First-principles data

cubic gallium(III) arsenide; r²SCAN; energy of formation: -0.45 eV/atom; vs lab value: formation enthalpy -71 kJ/mol (298 K)
rock-salt VN in Fm-3m; revPBE+D3; isotropic shear modulus: 175 GPa; isotropic Young's modulus: 449 GPa; isotropic Poisson's ratio: 0.283; elastic constant C11: 713 GPa; elastic constant C12: 160 GPa; elastic constant C13: 160 GPa; vs lab value: shear modulus 142 GPa (NaCl type), Young's modulus 380 GPa (cubic, 298 K); VN (Fm-3m): Poisson's ratio 0.256 (film, VRH average of measured elastic constants), C11 533 GPa (film, line-focus acoustic microscopy); VN (cubic, Fm-3m): C12 142 GPa (epitaxial single-crystal film on MgO(001), 2.6 um thick, SAW velocity directional variation)
wurtz-stannite AgCd2GaS4, based on the r2SCAN crystal structure; B3LYP; computed band gap: 2.47 eV; vs lab value: band gap 2.15 eV (300 K)
sodium indate in R-3m, no. 166, based on the r2SCAN crystal structure; DD-r2SCANH with spin-orbit coupling; computed band gap: 4.94 eV; vs lab value: band gap 3.9 eV (powder)
rocksalt magnesium sulphide in Fm-3m, no. 225; GGA-PBE; energy of formation: -1.44 eV/atom; vs lab value: formation enthalpy -346 kJ/mol (298.15 K)
orthorhombic barium iodide; r2SCAN0; computed band gap: 5.27 eV
triuranium silicide in I4/mcm, no. 140; optB86b-vdW; spin moment of U: 0.00 μB
lead tetraborate in Pmn21, no. 31; r2SCAN+rVV10; cohesive energy: 6.50 eV per atom
Li2In2SiSe6 in Cc, no. 9; optB86b-vdW; energy of formation: -0.74 eV/atom
Fe2B2O5 in P-1; rVV10; spin moment of Fe: 3.36 μB
Ba3Zr2S7 in P42/mnm; r2SCAN+rVV10; cohesive energy: 5.56 eV per atom
LaIn3 in Pm-3m; r2SCANh; energy of formation: -0.62 eV/atom; vs lab value: formation enthalpy -209 kJ/mol (AuCu3 type, 298 K, calorimetry)
SrFe2As2 in I4/mmm; PBE+D3; spin moment of Fe: 1.62 μB; vs lab value: ordered moment 0.94 μB (for Fe)
Cs2HgSn3S8 in P212121; revPBE+D3; volume: 29.8 Å³/atom; vs lab value: volume 30.25 Å³/atom (293 K, diffraction)
Heusler Pd2TiSn in Fm-3m, no. 225; PET-OMATPES (a learned potential that was trained on r2SCAN), at its own relaxed structure and not DFT's; volume: 16.6 Å³/atom
Mn3B4 in Immm, no. 71; r2SCAN+rVV10; net moment: 1.00 μB/atom